Computed values

crystal	space group	system	observed	functional	remark	calculated band-gap energy [eV]
ordered W<sub>0.5</sub>Mo<sub>0.5</sub>SSe	Pm	2D sheet, 1 layer	W0.5Mo0.5SSe (alloy, P63/mmc): optical gap 1.74 eV (nanostructure, UV-Vis absorbance)	DFT (LDA)	-	1.71
(110) cubic potassium antimonide surface	-	8.7 Å film	K3Sb (cubic, Fm-3m): band gap 1.4 eV (p-type photocathode)	DFT (LDA)	-	0.19
YAlIn<sub>2</sub>N<sub>4</sub>	R-3m	-	-	DFT-HSE06	-	2.67
(11-20) KMgAs surface	P6<sub>3</sub>mc	6.7 Å film	-	DFT-PBE	-	0.72
Bi2In2As3Br3	Cm	sheet, 1 layer	-	HSE06@PBE	-	0.83
diplatinum silicide	Pnma	-	-	DFT-PBE	-	0.00
(110) PbSi<sub>5</sub> surface	C2/m	11.6 Å film	-	DFT-HSE06	-	0.00
rutile titanium dioxide	-	-	band gap 2.9 eV (rutile, indirect)	r2SCANh	-	3.07
NbTe4	P4/mcc	(110) surface, 9.2 Å film	bulk NbTe4 (P4/mcc): band gap 0 eV (metallic, no gap)	DFT-HSE06	doubtful: the step to a band edge, which was taken from another method's bands, may not hold here	0.00
low cristobalite (silica)	-	(001) slab, 12.4 Å film	SiO2 (P3221): optical gap 8.5 eV (the onset of absorption, not the exciton's peak, at 80 K, by optical absorption, on a single crystal)	DFT-HSE06	-	5.40
ordered Hf<sub>0.75</sub>Ti<sub>0.25</sub>O<sub>2</sub>	Fmm2	-	-	DFT-r2SCAN	-	3.85
(100) VCo<sub>3</sub> surface	I4/mmm	6.9 Å film	-	DFT-PBEsol	doubtful	0.00
SnSi<sub>2</sub>Ge<sub>3</sub>	Cm	-	-	TPSS	-	0.27
(100) PbSn<sub>3</sub>O<sub>8</sub> surface	Cmmm	3.4 Å film	-	DFT-PBEsol	-	0.00
PbAs<sub>2</sub>O<sub>6</sub>	P-31m	-	-	GW (G0W0 from PBE)	-	3.97
Ag	Fm-3m	(111) surface, 18.7 Å film	bulk Ag (Fm-3m): band gap 0 eV (a metal, no gap)	PBE+D3	-	0.00